{"formula": "CF4", "sg": "Fdd2, #43", "xc": "PBEsol+D3", "theoretical direct gap Eg,dir [eV]": 10.83}
{"formula": "Pb3HgZn3S7", "sg": "R3m", "xc": "DFT-HSE06", "theoretical bandgap [eV]": 1.32}
{"formula": "L11 AgSbTe2", "xc": "DFT-PBEsol", "B0 [GPa]": 61, "experiment": "AgSbTe2 (rocksalt (B1), disordered Ag/Sb, Fm-3m): bulk modulus = 45 GPa (powder, 300 K, high-pressure X-ray diffraction)"}
{"formula": "ClCuI", "sg": "P1, #1", "case": "P1 order with 50% unlike pairs", "xc": "LDA+U", "remark": "doubtful: it includes the strain energy of another functional's geometry", "energy difference ΔE with respect to the P-1 arrangement having 54% dissimilar-atom pairs [meV/atom]": 10.49}
{"formula": "CMoNTa", "sg": "P63mc, #186", "case": "P3m1 order with 25% unlike pairs", "xc": "r²SCAN-L", "remark": "doubtful: it includes the strain energy of another functional's geometry", "energy difference ΔE with respect to the P3m1 arrangement having 12% dissimilar-atom pairs [meV/atom]": 19.19}
{"formula": "CdMg2O4Zn", "sg": "P3m1, #156", "xc": "PBEsol+D4", "orientationally averaged effective hole mass (harmonic average) [m₀]": 0.932}
{"formula": "GdSb2Y", "sg": "R-3m, #166", "xc": "PET-OMat-S (machine-learned potential)", "remark": "without LO-TO splitting", "maximum zone-center phonon frequency (no LO-TO splitting) [cm-1]": 160}
{"formula": "TaTi2Mo13", "sg": "P4/mmm", "xc": "DFT-PBEsol", "wavenumber of the lowest-lying optical phonon at the Brillouin zone centre (negative if imaginary) [cm-1]": 135.7}
{"formula": "Cd3S2Te", "sg": "Cm, #8", "case": "+4.5% biaxial strain in the (001) plane, other dimensions held", "xc": "DFT-HSE06", "effective mass of electrons [m₀]": 0.13}
{"formula": "HI2K", "sg": "R-3m, #166", "xc": "HISS", "mean atomic volume [Å³ per atom]": 46.6}
{"formula": "AlIn4P2Sb3", "sg": "C2, #5", "xc": "DFT-r2SCAN", "theoretical direct gap Eg,dir [eV]": 0.651}
{"formula": "Al6Co5Ni", "sg": "Cmmm, #65", "xc": "DFT-r2SCAN", "mean atomic volume [Å³ per atom]": 11.3}
{"formula": "FeCo4Ni8", "sg": "C2/m", "xc": "DFT-HSE06", "theoretical bandgap [eV]": 0.00}
{"formula": "LaO2", "sg": "Fm-3m, #225", "xc": "DFT-r2SCAN", "ρ [g/cm3]": 5.999, "mean nearest-neighbour (NN) spacing [angstrom]": 2.486, "length of lattice vector a [angstrom]": 5.741, "O-site bond length averaged over the 4 nearest neighbours [angstrom]": 2.486}
{"formula": "As2FeV", "sg": "Pmc21, #26", "xc": "DFT-r2SCAN", "mean atomic volume [Å³ per atom]": 14.8}
{"formula": "Ga5Ni2Pt2Ru", "sg": "P4mm, #99", "xc": "PET-OMat-S (machine-learned potential)", "remark": "without LO-TO splitting", "maximum zone-center phonon frequency (no LO-TO splitting) [cm-1]": 237}
{"formula": "Hf3Se5Te3Ti", "sg": "P3m1, #156", "case": "+0.8% uniaxial strain along [1-100]", "xc": "rev-vdW-DF2", "E_strained − E_unstrained [meV/atom]": 0.453, "uniaxial stress σ (positive in tension) [GPa]": 0.762}
{"formula": "AlGa2", "sg": "I4/mmm, #139", "xc": "DFT-r2SCAN", "theoretical bandgap [eV]": 0.00}
{"formula": "VMo2", "sg": "I4/mmm", "xc": "DFT-r2SCAN", "heat of formation [eV atom⁻¹]": -0.13}
{"formula": "AlRu3SbY", "sg": "P-6m2, #187", "xc": "AM05", "net magnetic moment μ [μ_B/atom]": 0.00}
{"formula": "Mg2SiTe4", "sg": "I-42m, #121", "xc": "DFT-PBEsol", "B0 [GPa]": 23}
{"formula": "Ba3O9ScTi2", "sg": "P-3m1, #164", "xc": "MACE-MPA-0 (machine-learned potential)", "B0 [GPa]": 138}
{"formula": "Ni2CuGa", "sg": "P4/mmm", "xc": "DFT-r2SCAN", "heat of formation [eV atom⁻¹]": -0.27}
{"formula": "C10H12As2O4", "sg": "P-1", "xc": "r²SCAN+D4", "remark": "doubtful", "orientationally averaged effective hole mass (harmonic average) [m₀]": 5.497}
{"formula": "CuGaHg2S4", "sg": "I-42m, #121", "xc": "PET-MAD-S 1.6 (machine-learned potential)", "elastic stiffness coefficient c44 [GPa]": 27.26, "Poisson's ratio (Voigt–Reuss–Hill average)": 0.357, "polycrystalline longitudinal sound velocity [km/s]": 3.870, "polycrystalline transverse sound velocity [km/s]": 1.826, "Debye temperature from elastic constants [K]": 218.0}
{"formula": "CaPbMo2O8", "sg": "I-4", "xc": "SevenNet-l3i5 (machine-learned potential)", "mean atomic volume [Å³ per atom]": 14.6}
{"formula": "C4H10N2O2", "sg": "Pnma, #62", "case": "+1.6% biaxial strain in the (100) plane, other dimensions held", "xc": "HSE06+D3", "mean nearest-neighbour (NN) spacing [angstrom]": 1.111, "shortest center-to-vertex distance in the O coordination polyhedron [angstrom]": 1.263, "first-shell O bond distance (max.) [angstrom]": 1.263}
{"formula": "Ca3YNP2", "sg": "Immm", "case": "+0.75% uniaxial strain along [001]", "xc": "GW (G₀W₀@HSE06)", "theoretical direct gap Eg,dir [eV]": 1.986}
{"formula": "C2CdSiZr4", "sg": "P-6m2, #187", "xc": "DFT (LDA)", "density of states N(E) averaged over approximately EF ± 0.2 eV [states/eV per atom]": 0.539}
{"formula": "Cd2Se3TeZn2", "sg": "P3m1, #156", "xc": "PBEsol0", "theoretical bandgap [eV]": 1.34}
{"formula": "NbPtS8Sn2", "sg": "P2/m, #10", "xc": "r²SCAN+rVV10", "ρ [g/cm3]": 5.044, "mean nearest-neighbour (NN) spacing [angstrom]": 2.494, "length of lattice vector a [angstrom]": 6.210, "unit cell dimension b [angstrom]": 3.587, "c [angstrom]": 11.55, "conventional unit-cell parameter β [deg]": 90.06}
{"formula": "PW", "sg": "Fm-3m, #225", "xc": "RPA@r²SCAN", "relative total energy (Pnma phase taken as zero) [meV/atom]": 811.7}